Calculated properties

Task: estimate the PET-OMAD-S (machine-learned potential) result for CdZn3S2Te2 (Cmm2) (+1% uniaxial strain along [001]).
Answer: average volume per atom 24.8 Å^3/atom

Q: What does DFT-PBEsol give for AlPO4 (I-4) (biaxially strained by -1% in the (001) plane)?
A: The average volume per atom is 15.4 Å^3/atom.
In the lab, unstrained AlPO4 (I-4) shows a volume of 12.94 Å³/atom (diffraction).

Task: estimate the DFT (r2SCAN) result for Cd2SeTe (P3m1).
Answer: average volume per atom 32.0 Å^3/atom

Task: estimate the rev-vdW-DF2 result for Ge3Si (R-3m) (biaxially strained by +1% in the (0001) plane).
Answer: average volume per atom 23.4 Å^3/atom